| crystal | symmetry | case | theory | remark | result | observed |
|---|---|---|---|---|---|---|
| Pb7Sn3 | C2/m | -1% biaxial strain in the (001) plane | DFT-PBEsol | - | density of electronic states g(E) within roughly 0.2 eV on either side of the Fermi level 0.504 states/eV per atom; ΔE vs. the undeformed cell 1.491 meV/atom; average of the two in-plane principal stresses (tension taken as positive) -0.756 GPa | - |
| Nb2W3C2N3 | P3m1 | - | DFT-PBEsol | - | bulk modulus K 371 GPa | - |
| MoMn2Al | Fm-3m | -4.5% isotropic strain within the (001) plane | DFT-r2SCAN | doubtful | softest optical mode frequency at q = 0 (negative if unstable) 169.7 cm⁻¹ | - |
| CsIrTe2 | R-3m | +2.25% strain applied along the [0001] axis | DFT-r2SCAN | without LO-TO splitting | top zone-centre optical mode 172 cm⁻¹ | - |
| RbRhSe2 | R-3m | - | PET-OMat-S (machine-learned potential) | - | softest optical mode frequency at q = 0 (negative if unstable) 65.93 cm⁻¹; lattice thermal conductivity (κ_xx + κ_yy + κ_zz)/3 at 300 K 3.580 W m⁻¹ K⁻¹; lattice thermal conductivity κ_⊥ (normal to c) at 300 K 4.561 W m⁻¹ K⁻¹; κ_L along the c axis at 300 K 1.619 W m⁻¹ K⁻¹; average κ_L at 300 K (isotopically pure) 3.625 W m⁻¹ K⁻¹ | - |
| Rb4HI3 | Pm-3m | - | DFT-PBEsol | - | transverse elastic wave velocity in the polycrystal 1.307 km/s; Debye temperature (elastic) 121.2 K | - |
| PbMg3Se2Te2 | Amm2 | - | DFT-PBEsol | - | reciprocal of the direction-averaged inverse hole effective mass 0.708 m0; G_H 12.19 GPa; E_VRH 32.98 GPa; VRH Poisson's ratio 0.353; polycrystalline longitudinal sound velocity 3.376 km/s | - |
| WTlOBr4 | C2/m | +0.8% isotropic strain within the (100) plane | v2-sregTM | - | density of electronic states g(E) within roughly 0.2 eV on either side of the Fermi level 0.890 states/eV per atom | - |
| InFBrI | R3m | - | HSE06+D3 | - | theoretical energy gap 1.67 eV | - |
| ZrHfMo | I4mm | - | PBEsol+DMFT | - | max. long-lived d moment (PM state) 0.183 Bohr magnetons; largest instantaneous d-electron local moment 1.736 Bohr magnetons; m*/m_band 1.050 | - |
| Y4Te3Se3S | C2 | - | DFT-r2SCAN | - | E_f -1.88 eV atom⁻¹ | - |
| monoclinic NiP2 | C2/c | - | DFT-PBEsol | - | Debye temperature (elastic) 533.2 K | - |
| CsIF6 (cesium hexafluoroiodate(V)) | R-3 | -1% isotropic strain within the (10-10) plane | GW (G₀W₀@HSE06) | - | theoretical energy gap 7.37 eV | - |
| delafossite LaCuO2 | R-3m | +2.4% biaxial strain in the (0001) plane, other dimensions held | SCAN+rVV10 | - | ΔE vs. the undeformed cell 13.39 meV/atom; average of the two in-plane principal stresses (tension taken as positive) 4.992 GPa | - |
| full-Heusler CrCo2Al | - | +2% biaxial (001) strain at constant perpendicular cell length | PBEsol+SOC | - | net magnetic moment μ 0.75 μB/atom | unstrained CrCo2Al (L2_1, Fm-3m): saturation moment per atom 0.375 μB (polycrystal, annealed 1200 K, 24 h) |
| Ba2AgAuSb2 | Pc | +0.5% uniaxial strain along [100] | DFT-r2SCAN | - | softest optical mode frequency at q = 0 (negative if unstable) 42.88 cm⁻¹ | - |
| InAsO4 | I41/a | - | DFT (LDA) | - | volume per atom 10.5 A^3/atom | - |
| Au2Tl2I3Br5 | P1 | +3% biaxial (001) strain at constant perpendicular cell length | rVV10 | without LO-TO splitting | top zone-centre optical mode 215 cm⁻¹ | - |
| SnC2N2Se2 | P-1 | in the SnC2N2S2 lattice | rVV10 | without LO-TO splitting | top zone-centre optical mode 2075 cm⁻¹ | - |
| RuPdSi | F-43m | - | PET-OMAD-S (machine-learned potential) | - | polycrystalline longitudinal sound velocity 5.785 km/s; transverse elastic wave velocity in the polycrystal 2.677 km/s; Debye temperature (elastic) 367.8 K | - |
| HfNbCr4 | F-43m | +3% biaxial (110) strain at constant perpendicular cell length | DFT-PBEsol | - | softest optical mode frequency at q = 0 (negative if unstable) 156.2 cm⁻¹ | - |
| SrGe2Br6 | C2/m | - | rVV10 | without LO-TO splitting | top zone-centre optical mode 174 cm⁻¹ | - |
| KBrF2 | P63/mmc | - | GW (G₀W₀@r²SCAN) | - | theoretical E_g (direct) 7.043 eV | - |
| Cu2Ga2Te3S | C2 | - | PET-MAD-S 1.6 (machine-learned potential) | - | E_f -0.43 eV atom⁻¹ | - |
| Ti3Mo3IrCu | R3 | - | HSE12 | - | theoretical energy gap 0.00 eV | - |
| ringwoodite (magnesium orthosilicate) | - | -3.6% isotropic strain within the (001) plane | AM05 | without LO-TO splitting | top zone-centre optical mode 869 cm⁻¹ | unstrained Mg2SiO4 (spinel, Fd-3m): highest zone-centre phonon 837 cm⁻¹ (powder, micro-Raman) |
| PbFe2S4 | I4/m | - | DFT-HSE06 | - | volume per atom 23.9 A^3/atom | - |
| AsP5 | Cm | - | PET-MAD-S 1.6+D3(BJ) (machine-learned potential) | - | E_f 0.04 eV atom⁻¹ | - |
| beta-Al2TiO5 | Cmcm | - | DFT-PBEsol | - | softest optical mode frequency at q = 0 (negative if unstable) 169.3 cm⁻¹; lattice thermal conductivity (κ_xx + κ_yy + κ_zz)/3 at 300 K 13.28 W m⁻¹ K⁻¹; average κ_L at 300 K (isotopically pure) 13.32 W m⁻¹ K⁻¹ | thermal conductivity 2 W/(m K) (tialite, ceramic, sintered at 1500 C, density only 2.9-3.0 g/cm3) |
| Ta2O5 (tantalum(V) oxide) | Pmmn | -2% isotropic strain within the (001) plane | TM | - | volume per atom 13.6 A^3/atom | unstrained Ta2O5 (Pmmm): volume 12.73 Å³/atom (diffraction) |
| ScMgPd6 | P4/mmm | - | DFT (LDA) | - | volume per atom 14.7 A^3/atom | - |
| K2CuIrH6 | P-3m1 | -0.5% biaxial strain in the (0001) plane | PBEsol+SOC | - | softest optical mode frequency at q = 0 (negative if unstable) -38.58 cm⁻¹ | - |